Relaxed structures from a DFT study of Ce on Ga's site in GaN (P63mc)

They can include metastable forms and reference structures, such as a clean host or a free molecule. Learned potentials proposed many of the starting structures, and made any amorphous part.

A periodic cell (CeGa35N36, charge +1), relaxed in r2SCAN with forces of up to 0.29 eV/Å left:
72
Lattice="9.5516 0 0 4.7758 8.2719 0 0 0 10.3689" pbc="T T T"
Ga 3.253 1.84 0.004
Ga 6.308 1.837 0.003
Ga 11.181 4.649 0.004
Ga 7.943 4.654 0.004
Ga 6.414 7.302 0.003
Ga 12.706 7.297 0.003
N 4.783 4.594 1.941
N 9.558 7.351 1.938
N 3.184 1.835 1.953
N 6.382 1.835 1.952
N 7.972 4.59 1.952
N 11.146 4.589 1.953
N 6.374 7.359 1.952
N 12.744 7.359 1.952
N 9.558 1.837 2.173
Ga 4.782 0.91 2.588
Ga 3.195 3.677 2.589
Ga 6.371 3.677 2.589
Ga 4.783 6.428 2.589
Ga 7.973 6.436 2.591
Ga 11.144 6.436 2.588
Ga 1.631 0.901 2.669
Ga 7.934 0.9 2.671
Ga 9.559 3.712 2.669
N 4.787 0.918 4.53
N 3.2 3.682 4.533
N 6.374 3.681 4.533
N 4.787 6.431 4.533
N 7.972 6.437 4.533
N 11.15 6.438 4.53
N 1.613 0.916 4.604
N 7.962 0.916 4.605
N 9.563 3.689 4.604
Ga 9.563 1.841 5.211
Ga 3.214 1.852 5.178
Ga 6.359 1.851 5.178
Ga 4.787 4.598 5.184
Ga 7.952 4.608 5.18
Ga 11.174 4.609 5.178
Ga 6.378 7.334 5.18
Ga 12.745 7.332 5.177
Ga 9.561 7.356 5.177
N 3.209 1.85 7.117
N 6.351 1.85 7.116
N 4.783 4.593 7.14
N 7.945 4.605 7.12
N 11.171 4.603 7.117
N 6.373 7.326 7.119
N 12.743 7.322 7.115
N 9.558 7.351 7.13
N 9.556 1.834 7.222
Ga 1.655 0.885 7.702
Ga 7.905 0.88 7.696
Ga 9.559 3.738 7.703
Ga 4.78 0.916 7.764
Ga 3.194 3.677 7.769
Ga 6.372 3.676 7.769
Ga 4.782 6.428 7.768
Ga 7.968 6.433 7.766
Ga 11.147 6.431 7.765
N 1.798 0.812 9.641
N 7.755 0.798 9.633
N 9.565 3.901 9.641
N 4.78 0.91 9.714
N 3.19 3.676 9.73
N 6.387 3.674 9.73
N 4.786 6.448 9.73
N 7.978 6.439 9.714
N 11.141 6.436 9.714
Ce 9.543 1.828 10.315
Ga 4.787 4.599 10.366
Ga 9.56 7.354 10.359

A periodic cell (CeGa35N36, charge -1), relaxed in r2SCAN with forces of up to 0.33 eV/Å left:
72
Lattice="9.5516 0 0 4.7758 8.2719 0 0 0 10.3689" pbc="T T T"
Ga 7.948 4.629 0.001
Ga 11.173 4.62 0.001
Ga 6.394 7.318 -0.001
N 4.785 4.597 1.943
N 9.56 7.352 1.941
N 3.191 1.836 1.958
N 6.376 1.835 1.957
N 7.97 4.6 1.961
N 11.151 4.6 1.962
N 6.377 7.357 1.959
N 12.743 7.356 1.956
N 9.56 1.844 2.267
Ga 4.782 0.912 2.587
Ga 3.192 3.678 2.582
Ga 6.375 3.676 2.582
Ga 4.782 6.433 2.584
Ga 7.972 6.438 2.59
Ga 11.148 6.438 2.589
Ga 1.629 0.904 2.664
Ga 7.939 0.902 2.663
Ga 9.561 3.714 2.664
N 4.786 0.911 4.535
N 3.197 3.681 4.529
N 6.374 3.679 4.53
N 4.785 6.432 4.532
N 7.974 6.438 4.538
N 11.145 6.441 4.538
N 1.623 0.91 4.602
N 7.95 0.91 4.601
N 9.563 3.701 4.604
Ga 3.215 1.85 5.177
Ga 6.358 1.847 5.179
Ga 9.562 1.84 5.185
Ga 4.786 4.598 5.176
Ga 7.954 4.608 5.181
Ga 11.171 4.611 5.181
Ga 6.379 7.334 5.18
Ga 12.742 7.334 5.18
Ga 9.56 7.354 5.192
N 3.216 1.852 7.108
N 6.347 1.851 7.111
N 4.784 4.594 7.123
N 7.943 4.607 7.115
N 11.174 4.606 7.114
N 6.375 7.323 7.112
N 12.74 7.321 7.112
N 9.557 7.352 7.146
N 9.556 1.834 7.167
Ga 1.645 0.893 7.701
Ga 7.917 0.891 7.702
Ga 9.559 3.723 7.708
Ga 4.779 0.922 7.784
Ga 3.195 3.676 7.771
Ga 6.371 3.675 7.773
Ga 4.782 6.427 7.769
Ga 7.963 6.429 7.784
Ga 11.151 6.428 7.785
N 1.836 0.784 9.6
N 7.728 0.782 9.604
N 9.561 3.944 9.61
N 4.78 0.918 9.73
N 3.2 3.68 9.723
N 6.372 3.676 9.726
N 4.782 6.43 9.721
N 7.968 6.433 9.728
N 11.149 6.43 9.73
Ce 9.559 1.823 10.349
Ga 3.223 1.842 10.367
Ga 6.334 1.838 10.368
Ga 4.785 4.596 10.358
Ga 12.724 7.317 10.367
Ga 9.56 7.352 10.356

A periodic cell (CeGa35N36, charge -3), relaxed in r2SCAN with forces of up to 0.29 eV/Å left:
72
Lattice="9.5516 0 0 4.7758 8.2719 0 0 0 10.3689" pbc="T T T"
Ga 3.205 1.856 0.002
Ga 11.18 4.567 0.004
Ga 6.396 7.314 0
Ga 12.727 7.312 0.001
N 4.792 4.596 1.935
N 9.567 7.353 1.937
N 3.21 1.834 1.963
N 6.378 1.835 1.953
N 7.978 4.596 1.958
N 11.162 4.603 1.966
N 6.388 7.357 1.959
N 12.746 7.353 1.958
N 9.57 1.833 2.274
Ga 4.792 0.908 2.586
Ga 3.202 3.676 2.582
Ga 6.381 3.675 2.58
Ga 4.79 6.431 2.581
Ga 7.981 6.434 2.585
Ga 11.152 6.435 2.589
Ga 1.643 0.904 2.662
Ga 7.945 0.902 2.658
Ga 9.571 3.707 2.664
N 4.791 0.909 4.534
N 3.202 3.675 4.529
N 6.376 3.673 4.526
N 4.786 6.43 4.526
N 7.977 6.433 4.529
N 11.15 6.437 4.535
N 1.628 0.908 4.603
N 7.952 0.906 4.599
N 9.567 3.694 4.605
Ga 3.221 1.845 5.181
Ga 6.362 1.843 5.18
Ga 9.566 1.833 5.186
Ga 4.791 4.596 5.171
Ga 7.956 4.604 5.172
Ga 11.177 4.608 5.178
Ga 6.384 7.331 5.179
Ga 9.565 7.349 5.191
Ga 12.745 7.331 5.185
N 3.224 1.849 7.112
N 6.352 1.847 7.111
N 4.793 4.595 7.115
N 7.947 4.606 7.101
N 11.186 4.605 7.109
N 6.382 7.318 7.111
N 9.567 7.348 7.146
N 12.746 7.315 7.118
N 9.563 1.829 7.164
Ga 1.651 0.886 7.705
Ga 7.923 0.884 7.705
Ga 9.564 3.723 7.694
Ga 4.785 0.914 7.796
Ga 3.207 3.676 7.765
Ga 6.376 3.673 7.762
Ga 4.789 6.425 7.77
Ga 7.971 6.425 7.788
Ga 11.156 6.421 7.8
N 1.836 0.773 9.6
N 7.73 0.773 9.604
N 9.555 3.953 9.58
N 4.776 0.92 9.741
N 3.242 3.688 9.707
N 6.357 3.673 9.711
N 4.784 6.428 9.722
N 7.967 6.418 9.733
N 11.155 6.402 9.746
Ce 9.56 1.856 10.346
Ga 6.346 1.841 10.365
Ga 4.798 4.604 10.353
Ga 7.945 4.603 10.366
Ga 9.563 7.342 10.351

A periodic cell (CeGa35N36, charge -3, atomic moments summing to 1.5 μB), relaxed in r2SCAN:
72
Lattice="9.5516 0 0 4.7758 8.2719 0 0 0 10.3689" pbc="T T T"
Ga 6.382 1.85 0.007
Ga 7.953 4.602 0
Ga 6.386 7.332 0.001
Ga 12.748 7.346 0.003
N 4.783 4.601 1.935
N 9.556 7.354 1.94
N 3.185 1.838 1.956
N 6.361 1.833 1.97
N 7.969 4.6 1.962
N 11.146 4.594 1.955
N 6.379 7.361 1.963
N 12.731 7.357 1.966
N 9.56 1.839 2.285
Ga 4.772 0.912 2.59
Ga 3.192 3.679 2.579
Ga 6.373 3.676 2.577
Ga 4.779 6.438 2.576
Ga 7.97 6.437 2.589
Ga 11.141 6.432 2.587
Ga 1.62 0.909 2.664
Ga 7.941 0.912 2.659
Ga 9.556 3.702 2.663
N 4.777 0.905 4.539
N 3.19 3.677 4.527
N 6.37 3.679 4.526
N 4.782 6.43 4.525
N 7.971 6.437 4.537
N 11.136 6.436 4.535
N 1.623 0.906 4.609
N 7.941 0.906 4.604
N 9.558 3.704 4.608
Ga 3.212 1.847 5.186
Ga 6.351 1.846 5.174
Ga 9.559 1.839 5.179
Ga 4.782 4.596 5.169
Ga 7.95 4.609 5.183
Ga 11.167 4.61 5.185
Ga 6.378 7.331 5.183
Ga 12.737 7.329 5.173
Ga 9.556 7.35 5.203
N 3.222 1.852 7.114
N 6.349 1.853 7.101
N 4.782 4.593 7.114
N 7.942 4.61 7.113
N 11.179 4.611 7.115
N 6.378 7.319 7.113
N 12.743 7.316 7.101
N 9.566 1.838 7.166
N 9.56 7.351 7.158
Ga 1.649 0.887 7.712
Ga 7.923 0.887 7.691
Ga 9.56 3.728 7.71
Ga 4.789 0.922 7.801
Ga 3.196 3.676 7.771
Ga 6.369 3.675 7.763
Ga 4.782 6.426 7.764
Ga 7.964 6.428 7.804
Ga 11.158 6.431 7.801
N 1.857 0.783 9.595
N 7.723 0.776 9.564
N 9.569 3.957 9.593
N 4.803 0.932 9.745
N 3.2 3.677 9.722
N 6.357 3.686 9.708
N 4.785 6.423 9.71
N 7.962 6.424 9.748
N 11.168 6.435 9.745
Ce 9.546 1.823 10.348
Ga 3.23 1.834 10.366
Ga 4.782 4.599 10.351
Ga 11.166 4.62 10.365
Ga 9.564 7.355 10.353

A periodic cell (CeGa35N36, atomic moments summing to 0.9 μB), relaxed in r2SCAN:
72
Lattice="9.5516 0 0 4.7758 8.2719 0 0 0 10.3689" pbc="T T T"
N 4.783 4.595 1.94
N 9.557 7.351 1.936
N 3.182 1.834 1.954
N 6.381 1.833 1.953
N 7.973 4.589 1.954
N 11.144 4.59 1.956
N 6.372 7.363 1.952
N 12.743 7.36 1.954
N 9.556 1.839 2.248
Ga 4.781 0.912 2.581
Ga 3.191 3.676 2.582
Ga 6.373 3.675 2.582
Ga 4.782 6.431 2.583
Ga 7.969 6.435 2.581
Ga 11.145 6.434 2.582
Ga 1.623 0.906 2.676
Ga 7.939 0.903 2.676
Ga 9.56 3.705 2.675
N 4.787 0.914 4.528
N 3.2 3.683 4.529
N 6.375 3.681 4.529
N 4.786 6.432 4.53
N 7.974 6.438 4.528
N 11.148 6.44 4.529
N 1.623 0.911 4.613
N 7.951 0.91 4.613
N 9.563 3.702 4.613
Ga 9.562 1.841 5.196
Ga 3.218 1.852 5.18
Ga 6.356 1.85 5.181
Ga 4.787 4.598 5.181
Ga 7.952 4.611 5.182
Ga 11.175 4.613 5.182
Ga 6.38 7.332 5.181
Ga 12.743 7.331 5.182
Ga 9.561 7.355 5.185
N 3.215 1.853 7.112
N 6.347 1.852 7.114
N 4.784 4.594 7.133
N 7.94 4.607 7.115
N 11.176 4.605 7.114
N 6.373 7.321 7.114
N 12.742 7.319 7.114
N 9.558 7.351 7.138
N 9.557 1.834 7.191
Ga 1.652 0.887 7.703
Ga 7.91 0.885 7.704
Ga 9.558 3.734 7.707
Ga 4.78 0.919 7.781
Ga 3.195 3.677 7.772
Ga 6.372 3.675 7.773
Ga 4.782 6.429 7.772
Ga 7.965 6.431 7.779
Ga 11.15 6.428 7.782
N 1.826 0.794 9.608
N 7.739 0.789 9.611
N 9.562 3.93 9.613
N 4.779 0.919 9.727
N 3.197 3.68 9.728
N 6.38 3.675 9.73
N 4.784 6.44 9.728
N 7.971 6.434 9.723
N 11.149 6.428 9.727
Ce 9.555 1.829 10.348
Ga 9.56 7.354 10.35
Ga 3.228 1.838 10.364
Ga 6.33 1.832 10.364
Ga 4.787 4.599 10.358
Ga 7.955 4.637 10.363
Ga 11.167 4.625 10.366
Ga 6.406 7.32 10.361
Ga 12.714 7.318 10.364

A periodic cell (CeGa69N70, charge +1), relaxed in r2SCAN with forces of up to 0.13 eV/Å left:
140
Lattice="9.5516 5.5146 -5.1844 3.1839 11.0292 5.1844 11.1435 -2.7573 5.1844" pbc="T T T"
N 7.956 4.597 -3.229
N 11.138 4.602 -3.229
N 9.55 7.353 -3.034
Ga 6.36 3.669 -2.58
Ga 9.549 3.677 -2.584
Ga 7.921 6.412 -2.522
Ga 11.179 6.415 -2.519
N 18.882 3.549 -0.712
N 6.367 3.676 -0.629
N 9.544 3.685 -0.636
N 12.714 3.678 -0.638
N 15.855 3.664 -0.639
N 7.948 6.427 -0.596
N 11.159 6.428 -0.59
N 14.328 6.437 -0.625
N 9.555 9.208 -0.59
N 12.735 9.191 -0.626
N 11.148 11.947 -0.625
Ga 3.284 1.831 0.011
Ga 6.399 1.842 0.015
Ga 9.549 1.848 -0.007
Ga 12.743 1.844 -0.011
Ga 4.781 4.599 0.014
Ga 7.954 4.591 0.025
Ga 11.134 4.587 0.023
Ga 14.292 4.599 0.008
Ga 17.407 4.585 0.006
Ga 6.36 7.351 0.025
Ga 9.553 7.354 0.011
Ga 12.745 7.362 0.031
Ga 15.916 7.36 0.013
Ga 7.948 10.106 0.023
Ga 11.156 10.114 0.031
Ga 14.325 10.109 0.016
Ga 12.74 12.861 0.013
N 9.531 1.86 1.942
N 12.757 1.859 1.939
N 4.764 -0.913 1.955
N 3.182 1.839 1.961
N 6.367 1.842 1.967
N 15.92 1.84 1.96
N 1.591 4.594 1.962
N 4.773 4.595 1.964
N 7.95 4.598 1.967
N 11.141 4.595 1.969
N 14.329 4.603 1.957
N 17.509 4.593 1.956
N 6.365 7.345 1.968
N 19.106 7.346 1.956
N 9.55 7.353 1.961
N 12.741 7.361 1.977
N 15.924 7.357 1.964
N 7.957 10.109 1.969
N 11.152 10.113 1.977
N 14.329 10.112 1.97
N 17.508 10.11 1.967
N 9.559 12.867 1.956
N 12.741 12.871 1.964
N 15.917 12.866 1.967
Ga 11.144 0.999 2.536
Ga 4.781 0.918 2.608
Ga 7.957 0.923 2.593
Ga 14.329 0.921 2.591
Ga 3.187 3.679 2.609
Ga 6.365 3.679 2.608
Ga 9.541 3.695 2.603
Ga 12.74 3.694 2.601
Ga 15.908 3.675 2.605
Ga 4.776 6.431 2.608
Ga 7.961 6.435 2.604
Ga 11.142 6.438 2.598
Ga 14.332 6.437 2.6
Ga 17.509 6.433 2.6
Ga 6.378 9.174 2.603
Ga 9.554 9.189 2.598
Ga 12.743 9.197 2.619
Ga 15.916 9.195 2.612
Ga 19.101 9.193 2.599
Ga 7.977 11.945 2.6
Ga 14.329 11.945 2.612
Ga 17.513 11.95 2.597
Ga 11.148 11.952 2.601
Ga 15.919 14.704 2.6
Ga 20.696 6.475 2.666
N 11.148 1.16 4.477
N 11.144 6.441 4.547
N 14.338 6.443 4.547
N 17.515 6.423 4.549
N 9.559 9.187 4.547
N 19.095 9.171 4.546
N 4.989 11.831 4.476
N 8.02 11.939 4.55
N 17.506 11.945 4.544
N 20.653 11.898 4.545
N 11.157 11.952 4.547
N 7.97 0.912 4.554
N 14.319 0.914 4.554
N 6.366 3.678 4.559
N 9.532 3.726 4.551
N 12.758 3.731 4.55
N 15.919 3.675 4.556
N 4.777 6.431 4.559
N 7.965 6.436 4.555
N 6.402 9.149 4.552
N 3.184 9.203 4.554
N 12.745 9.196 4.58
N 15.914 9.195 4.574
N 14.329 11.941 4.574
Ce 11.133 -0.927 5.117
Ga 9.514 1.923 5.192
Ga 12.778 1.927 5.196
Ga 7.944 4.615 5.2
Ga 11.144 4.612 5.187
Ga 14.346 4.62 5.199
Ga 6.377 7.33 5.2
Ga 12.738 7.342 5.174
Ga 15.926 7.346 5.177
Ga 9.555 7.355 5.188
Ga 4.831 10.035 5.192
Ga 7.975 10.102 5.188
Ga 11.136 10.118 5.174
Ga 14.329 10.111 5.226
Ga 17.52 10.114 5.173
Ga 20.68 10.078 5.193
Ga 22.225 12.783 5.191
Ga 19.087 12.858 5.19
N 11.142 4.584 7.139
N 12.729 7.321 7.124
N 15.927 7.325 7.126
N 9.551 7.353 7.141
N 11.112 10.121 7.124
N 17.54 10.119 7.123
N 14.33 4.594 7.151
N 14.325 10.109 7.245
Ga 12.661 9.149 7.717
Ga 15.989 9.153 7.72
Ga 12.737 3.683 7.793
Ga 11.13 6.417 7.778
Ga 14.328 6.431 7.777
Ga 9.529 9.189 7.778

A periodic cell (CeGa69N70, atomic moments summing to 0.9 μB), relaxed in r2SCAN with forces of up to 0.12 eV/Å left:
140
Lattice="9.5516 5.5146 -5.1844 3.1839 11.0292 5.1844 11.1435 -2.7573 5.1844" pbc="T T T"
N 7.954 4.596 -3.228
N 11.139 4.602 -3.228
N 9.55 7.354 -2.929
Ga 6.363 3.67 -2.583
Ga 9.548 3.682 -2.588
Ga 7.927 6.416 -2.511
Ga 11.174 6.418 -2.508
N 18.826 3.516 -0.743
N 6.367 3.675 -0.629
N 9.542 3.685 -0.636
N 12.709 3.676 -0.642
N 15.838 3.665 -0.641
N 7.937 6.42 -0.578
N 11.169 6.419 -0.573
N 14.33 6.436 -0.626
N 9.553 9.22 -0.572
N 12.732 9.188 -0.627
N 11.149 11.949 -0.625
Ga 3.272 1.822 0.004
Ga 6.404 1.842 0.016
Ga 9.552 1.847 -0.011
Ga 12.745 1.843 -0.015
Ga 4.776 4.596 0.01
Ga 7.951 4.587 0.028
Ga 11.133 4.582 0.028
Ga 14.286 4.597 0.007
Ga 17.414 4.572 -0.003
Ga 6.356 7.35 0.028
Ga 9.552 7.353 -0.005
Ga 12.747 7.359 0.031
Ga 15.923 7.354 0.008
Ga 7.943 10.108 0.028
Ga 11.155 10.118 0.031
Ga 14.322 10.107 0.012
Ga 12.739 12.871 0.009
N 9.528 1.859 1.931
N 12.762 1.859 1.928
N 4.765 -0.915 1.952
N 3.184 1.836 1.964
N 6.369 1.842 1.968
N 15.922 1.841 1.958
N 1.59 4.599 1.965
N 4.772 4.594 1.963
N 7.95 4.595 1.972
N 11.14 4.588 1.974
N 14.326 4.603 1.956
N 17.509 4.592 1.956
N 6.362 7.346 1.972
N 19.105 7.347 1.957
N 9.551 7.353 1.954
N 12.743 7.36 1.977
N 15.925 7.357 1.961
N 7.952 10.111 1.974
N 11.154 10.114 1.977
N 14.329 10.111 1.965
N 17.507 10.111 1.964
N 9.558 12.864 1.956
N 12.742 12.871 1.961
N 15.917 12.864 1.965
Ga 11.147 0.995 2.541
Ga 4.78 0.918 2.605
Ga 7.962 0.919 2.594
Ga 14.329 0.921 2.59
Ga 3.18 3.675 2.604
Ga 6.363 3.678 2.608
Ga 9.541 3.686 2.61
Ga 12.74 3.686 2.607
Ga 15.911 3.677 2.601
Ga 4.774 6.43 2.608
Ga 7.961 6.435 2.599
Ga 11.142 6.435 2.593
Ga 14.334 6.435 2.598
Ga 17.514 6.43 2.596
Ga 6.37 9.178 2.609
Ga 9.552 9.189 2.592
Ga 12.743 9.196 2.617
Ga 15.917 9.194 2.608
Ga 19.101 9.189 2.593
Ga 7.971 11.948 2.606
Ga 14.329 11.946 2.609
Ga 11.148 11.955 2.599
Ga 17.515 11.951 2.594
Ga 15.915 14.706 2.594
Ga 20.696 6.47 2.676
N 11.147 1.227 4.441
N 5.049 11.795 4.441
N 11.143 6.44 4.541
N 14.341 6.446 4.542
N 17.515 6.421 4.548
N 9.558 9.185 4.541
N 19.092 9.168 4.542
N 17.508 11.945 4.537
N 20.646 11.884 4.543
N 11.162 11.953 4.542
N 7.969 0.911 4.554
N 14.322 0.915 4.551
N 6.362 3.677 4.56
N 9.523 3.736 4.555
N 12.768 3.74 4.554
N 15.918 3.675 4.555
N 4.774 6.427 4.56
N 7.965 6.435 4.551
N 6.408 9.134 4.555
N 3.184 9.204 4.554
N 12.745 9.195 4.572
N 15.916 9.196 4.565
N 8.034 11.942 4.554
N 14.331 11.941 4.566
Ce 11.144 -0.919 5.15
Ga 9.528 1.919 5.184
Ga 12.763 1.919 5.19
Ga 7.941 4.616 5.198
Ga 11.144 4.608 5.184
Ga 14.348 4.624 5.2
Ga 6.377 7.325 5.198
Ga 12.738 7.342 5.17
Ga 15.927 7.348 5.174
Ga 9.556 7.354 5.185
Ga 4.837 10.048 5.184
Ga 7.972 10.104 5.184
Ga 11.136 10.117 5.169
Ga 14.329 10.111 5.229
Ga 17.521 10.115 5.17
Ga 20.677 10.074 5.191
Ga 22.218 12.796 5.182
Ga 19.091 12.86 5.187
N 11.141 4.585 7.136
N 12.73 7.319 7.112
N 15.925 7.323 7.116
N 9.552 7.354 7.137
N 11.11 10.123 7.112
N 17.544 10.123 7.112
N 14.331 4.596 7.152
N 14.327 10.109 7.219
Ga 12.665 9.152 7.724
Ga 15.988 9.156 7.725
Ga 12.736 3.683 7.79
Ga 11.134 6.42 7.779
Ga 14.327 6.437 7.778
Ga 9.534 9.191 7.779

A periodic cell (CeGa35N36, charge +1), relaxed in HSE06:
72
Lattice="9.5516 0 0 4.7758 8.2719 0 0 0 10.3689" pbc="T T T"
Ga 3.252 1.839 0.003
Ga 6.312 1.836 0.002
Ga 11.181 4.647 0.003
Ga 7.945 4.653 0.002
Ga 6.415 7.305 0.002
Ga 12.708 7.299 0.002
N 4.783 4.594 1.941
N 9.558 7.351 1.941
N 3.182 1.835 1.953
N 6.382 1.834 1.952
N 7.973 4.588 1.952
N 11.144 4.587 1.953
N 6.373 7.36 1.952
N 12.743 7.359 1.952
N 9.557 1.836 2.142
Ga 4.782 0.912 2.589
Ga 3.194 3.677 2.588
Ga 6.371 3.677 2.588
Ga 4.783 6.428 2.588
Ga 7.972 6.435 2.591
Ga 11.144 6.434 2.589
Ga 1.627 0.902 2.667
Ga 7.936 0.9 2.669
Ga 9.559 3.708 2.667
N 4.786 0.918 4.532
N 3.199 3.681 4.533
N 6.376 3.682 4.533
N 4.788 6.432 4.533
N 7.973 6.438 4.534
N 11.152 6.437 4.532
N 1.61 0.917 4.602
N 7.962 0.916 4.602
N 9.562 3.687 4.602
Ga 9.561 1.84 5.211
Ga 3.212 1.851 5.178
Ga 6.359 1.851 5.177
Ga 4.787 4.598 5.179
Ga 7.953 4.608 5.179
Ga 11.172 4.608 5.178
Ga 6.379 7.335 5.179
Ga 12.745 7.333 5.177
Ga 9.563 7.355 5.177
N 3.208 1.85 7.118
N 6.351 1.85 7.117
N 4.783 4.594 7.137
N 7.946 4.604 7.121
N 11.17 4.603 7.119
N 6.373 7.328 7.12
N 12.741 7.324 7.117
N 9.558 7.351 7.131
N 9.555 1.833 7.227
Ga 1.655 0.886 7.704
Ga 7.904 0.882 7.697
Ga 9.558 3.738 7.705
Ga 4.78 0.916 7.765
Ga 3.194 3.677 7.769
Ga 6.371 3.677 7.768
Ga 4.782 6.428 7.767
Ga 7.968 6.433 7.766
Ga 11.147 6.431 7.765
N 1.777 0.826 9.65
N 7.782 0.813 9.645
N 4.781 0.912 9.716
N 3.19 3.676 9.73
N 6.39 3.673 9.73
N 9.566 3.874 9.651
N 4.788 6.45 9.73
N 7.978 6.439 9.716
N 11.143 6.435 9.716
Ce 9.546 1.828 10.315
Ga 4.788 4.599 10.364
Ga 9.561 7.354 10.36

A periodic cell (CeGa35N36, net moment 1 μB), relaxed in HSE06 with forces of up to 0.24 eV/Å left:
72
Lattice="9.5516 0 0 4.7758 8.2719 0 0 0 10.3689" pbc="T T T"
N 4.783 4.595 1.941
N 9.557 7.351 1.937
N 3.182 1.834 1.954
N 6.384 1.833 1.951
N 7.974 4.588 1.953
N 11.143 4.588 1.954
N 6.373 7.361 1.953
N 12.744 7.362 1.951
N 9.558 1.837 2.278
Ga 4.782 0.913 2.579
Ga 3.191 3.676 2.582
Ga 6.374 3.675 2.583
Ga 4.782 6.433 2.583
Ga 7.97 6.434 2.581
Ga 11.146 6.434 2.578
Ga 1.623 0.905 2.682
Ga 7.941 0.904 2.683
Ga 9.559 3.703 2.682
N 4.786 0.917 4.525
N 3.201 3.683 4.53
N 6.374 3.682 4.53
N 4.787 6.431 4.53
N 7.974 6.438 4.527
N 11.151 6.438 4.525
N 1.623 0.91 4.619
N 7.949 0.909 4.618
N 9.562 3.702 4.619
Ga 9.561 1.84 5.2
Ga 3.216 1.851 5.179
Ga 6.355 1.851 5.18
Ga 4.787 4.598 5.182
Ga 7.951 4.611 5.182
Ga 11.174 4.611 5.18
Ga 6.381 7.332 5.181
Ga 12.743 7.33 5.18
Ga 9.563 7.355 5.175
N 3.215 1.855 7.111
N 6.344 1.854 7.112
N 4.783 4.595 7.138
N 7.94 4.606 7.115
N 11.177 4.605 7.112
N 6.372 7.321 7.114
N 12.741 7.316 7.112
N 9.556 7.35 7.128
N 9.553 1.833 7.197
Ga 1.653 0.888 7.707
Ga 7.905 0.882 7.704
Ga 9.56 3.735 7.709
Ga 4.778 0.917 7.774
Ga 3.193 3.676 7.774
Ga 6.373 3.675 7.774
Ga 4.782 6.432 7.774
Ga 7.965 6.431 7.774
Ga 11.147 6.429 7.774
N 1.846 0.786 9.605
N 7.714 0.774 9.606
N 9.566 3.953 9.608
N 4.779 0.913 9.719
N 3.195 3.678 9.733
N 6.389 3.674 9.735
N 4.788 6.449 9.735
N 7.975 6.437 9.717
N 11.142 6.433 9.718
Ga 9.559 7.353 10.35
Ga 3.238 1.829 10.362
Ga 6.319 1.823 10.36
Ce 9.55 1.827 10.355
Ga 4.789 4.6 10.36
Ga 7.963 4.649 10.361
Ga 11.166 4.64 10.362
Ga 6.422 7.321 10.36
Ga 12.7 7.311 10.36

A periodic cell (CeGa35N36, charge -1), relaxed in HSE06:
72
Lattice="9.5516 0 0 4.7758 8.2719 0 0 0 10.3689" pbc="T T T"
Ga 7.952 4.62 0
Ga 11.168 4.608 0.001
N 4.785 4.596 1.944
N 9.559 7.351 1.945
N 3.194 1.834 1.962
N 6.373 1.833 1.959
N 7.97 4.601 1.966
N 11.152 4.603 1.966
N 6.379 7.355 1.963
N 12.74 7.352 1.96
N 9.559 1.842 2.245
Ga 4.782 0.912 2.59
Ga 3.192 3.677 2.579
Ga 6.375 3.675 2.579
Ga 4.783 6.434 2.581
Ga 7.971 6.437 2.592
Ga 11.147 6.437 2.592
Ga 1.624 0.907 2.656
Ga 7.943 0.904 2.653
Ga 9.562 3.707 2.656
N 4.786 0.91 4.54
N 3.197 3.681 4.53
N 6.377 3.679 4.53
N 4.786 6.433 4.531
N 7.977 6.44 4.542
N 11.145 6.441 4.543
N 1.626 0.908 4.597
N 7.947 0.908 4.595
N 9.563 3.705 4.598
Ga 3.214 1.848 5.177
Ga 6.358 1.847 5.178
Ga 9.562 1.84 5.169
Ga 4.787 4.598 5.172
Ga 7.955 4.61 5.181
Ga 11.17 4.611 5.181
Ga 6.381 7.335 5.179
Ga 12.742 7.335 5.18
Ga 9.561 7.355 5.199
N 3.215 1.852 7.109
N 6.346 1.85 7.111
N 4.784 4.595 7.12
N 7.942 4.607 7.114
N 11.173 4.606 7.113
N 6.374 7.323 7.112
N 12.739 7.322 7.112
N 9.555 1.834 7.151
N 9.556 7.351 7.154
Ga 1.641 0.895 7.703
Ga 7.92 0.893 7.704
Ga 9.558 3.72 7.71
Ga 4.779 0.923 7.79
Ga 3.195 3.677 7.771
Ga 6.37 3.675 7.773
Ga 4.781 6.428 7.77
Ga 7.96 6.428 7.79
Ga 11.153 6.427 7.791
N 1.814 0.796 9.603
N 7.751 0.794 9.608
N 9.56 3.922 9.612
N 4.778 0.923 9.736
N 3.206 3.684 9.721
N 6.37 3.677 9.724
N 4.782 6.427 9.72
N 7.962 6.431 9.736
N 11.154 6.426 9.737
Ce 9.56 1.829 10.35
Ga 3.211 1.845 10.366
Ga 6.344 1.837 10.366
Ga 4.787 4.596 10.357
Ga 6.388 7.327 10.367
Ga 12.729 7.325 10.367
Ga 9.559 7.352 10.357
